compound; symmetry; system; theory; remark; result; measured
Li2CdSnS4; I-42m; -; HISS; -; electron effective mass m* 0.27 m_0; -
Sb4Se4I3Cl; Cm, no. 8; -; rVV10; -; calculated direct band gap 0.440 eV; -
ScAg5Si; P4/mmm, no. 123; -; PET-MAD-S 1.6 (machine-learned potential); doubtful: it relaxed to a cell whose proportions differ from the given one's by over 8%; "G_H 16.75 GPa; Young's modulus (Voigt–Reuss–Hill average) 46.98 GPa; c11 99.84 GPa; c12 79.81 GPa; c13 67.23 GPa; c33 96.88 GPa"; -
Cs2ZnF5; P4/mmm, no. 123; +2% (001) biaxial strain; DFT-PBEsol; -; calculated energy band gap 0.00 eV; -
wolframite-type scandium niobate; -; -; DFT-HSE06; -; calculated energy band gap 5.14 eV; band gap = 4.8 eV (monoclinic wolframite-type, powder, UV-vis diffuse reflectance)
molybdenum mononitride (MoN); P63/mmc, no. 194; uniaxial [0001] strain of +0.5%; DFT-HSE06; without LO-TO splitting; highest phonon wavenumber at q = 0 (without LO–TO splitting) 638 1/cm; -
AgCuZn2; P4/mmm, no. 123; -; DFT-HSE06; -; "DOS within ~0.2 eV of E_F 0.197 states/eV per atom; mean carrier speed at the Fermi energy 13.92 10⁵ m/s"; -
ordered Sn0.375Ge0.375Si0.25; P3m1, no. 156; -; SCAN+rVV10; -; DOS within ~0.2 eV of E_F 0.057 states/eV per atom; -
Al2SbBi; P-4m2; -; DFT-HSE06; -; mean atomic volume 30.6 Å3/atom; -
zinc germanate (Zn2GeO4); Pbam, no. 55; using the Zn2SiO4 cell parameters; vdW-DF2; -; calculated energy band gap 1.40 eV; unstrained Zn2GeO4 (R-3): band gap = 4.68 eV
CdSnAsSb; R3m, no. 160; -; DFT-PBEsol; -; wavenumber of the lowest-lying optical phonon at the Brillouin zone centre (negative if imaginary) 35.17 1/cm; -
Ba2Sr2AsSbBr2; P2/m; -; TASK; -; calculated direct band gap 2.112 eV; -
Y2NS; P63/mmc; -; DFT (LDA); -; DOS within ~0.2 eV of E_F 0.341 states/eV per atom; -
Ta6GaSb; Pm-3, no. 200; -; DFT-PBEsol; -; incompressibility 197 GPa; -
lithium aluminum selenide (LiAlSe2); I-42d, no. 122; -; DFT-r2SCAN; -; "wavenumber of the lowest-lying optical phonon at the Brillouin zone centre (negative if imaginary) 81.73 1/cm; mean clamped-ion dielectric constant 4.566; isotropically averaged refractive index n(λ → ∞) 2.137; linear birefringence (e-ray index minus o-ray index) 0.043"; -
Ag5Sn; P-62m, no. 189; +1% (0001) biaxial strain; vdW-DF-cx; -; DOS within ~0.2 eV of E_F 0.322 states/eV per atom; -